Calculated properties

Crystal & Space group & Case & Theory & Remark & Result & measured \\
\hline
Rh$_{4}$Al$_{3}$Ge (rhodium aluminum germanide) & Im-3m, No. 229 & - & r²SCAN & the magnetic order is undecided & maximum magnetic moment on an individual atom 0.18 μB; magnetisation μ$_{0M}$ 0.08 T; magnitude of the spin polarization at the Fermi level 38 %; energy change from FM to the most stable non-FM ordering 1 meV per magnetic atom & - \\
La$_{3}$SnB (lanthanum tin boride) & Pm-3m, No. 221 & - & r²SCAN+rVV10 & - & E$_{form}$ -0.45 eV atom⁻¹ & - \\
S-doped Al$_{44}$Ga$_{4}$N$_{48}$ & - & - & VASP (PBEsol, Makov-Payne) & - & depth of the (+1/−1) charge-state transition level -0.160 eV; Franck-Condon ionization energy 0.793 eV & - \\
InGaSeS2 & Cmc21 & (010) surface & HSE06, with the vacuum from r²SCAN+rVV10 & - & ionization energy of the lowest-energy surface (HSE06) 6.69 eV; electron affinity χ calculated with HSE06 4.58 eV & - \\
Na$_{10}$Ba$_{2}$O$_{7}$ (sodium barium oxide) & P-3m1, No. 164 & - & r²SCAN & - & cell volume per atom 15.4 Å^3/atom & - \\
Si(SeO3)2 & Pa-3 & - & r²SCAN & - & cell volume per atom 12.2 Å^3/atom & - \\
TaON & P213 & - & r²SCAN & - & cell volume per atom 11.0 Å^3/atom & TaON (P21/c): volume = 10.76 Å³/atom (diffraction) \\
NaC$_{3}$ (sodium carbide) & P6$_{3}$/mmc, No. 194 & (0001) face & r²SCAN+rVV10 & - & E$_{surf}$ 0.36 J/m² & - \\
Ti-Nb-Ir compound TiNbIr$_{6}$ & P4/mmm, No. 123 & - & r²SCAN & - & cell volume per atom 14.6 Å^3/atom & - \\
dimer-reconstructed HO–Si(CH$_{2}$)–O–Si–CCH surface (strain: +1.5%) & - & - & GGA-PBE & - & strain plus steric repulsion energy 0.96 eV per dimer & - \\
Sr in a 4 nm thick Ga$_{22}$In$_{14}$N$_{36}$ layer & - & - & VASP (HSE06 on PBE+U geometries) & - & E$_{t}$ − E$_{v}$ 0.8068 eV; e⁻ capture barrier 0.218 eV; log10(τ$_{SRH}$) -7.17 s; log10(IQE) at J = 10 A cm⁻² 1.67 % & - \\
CaSiN$_{2}$ & P2$_{1}$2$_{1}$2$_{1}$, No. 19 & - & r²SCAN+U ΔSCF, scaled to measurement & - & predicted lowest 4f → 5d excitation energy of Eu²⁺ 2.22 eV & - \\
La-Pt-In compound La$_{2}$Pt$_{2}$In & P4/mbm, No. 127 & (2 0 1) face & r²SCAN & - & E$_{surf}$ 0.91 J/m² & - \\
PbAcI (lead actinium iodide) & P-3m1, No. 164 & - & vdW-DF-cx & - & mass per unit volume 7.64 g/cm³; signed distance to the hull of all other phases (positive above) 178 meV/atom; density of states at the Fermi level 0.38 per eV per atom & - \\
TlHfTe$_{2}$ (thallium hafnium telluride) & P3m1, No. 156 & - & r²SCAN & - & E$_{form}$ -0.68 eV atom⁻¹ & - \\
Y-Ni-Ga compound YNiGa & Pnma, No. 62 & H$_\text{i}$ defect & r²SCAN & - & binding energy (BE) of one additional H atom 0.43 eV; relaxation volume of one H interstitial 2.1 Å³; ΔM$_{tot}$ of the cell on adding one H atom 0.00 μB & - \\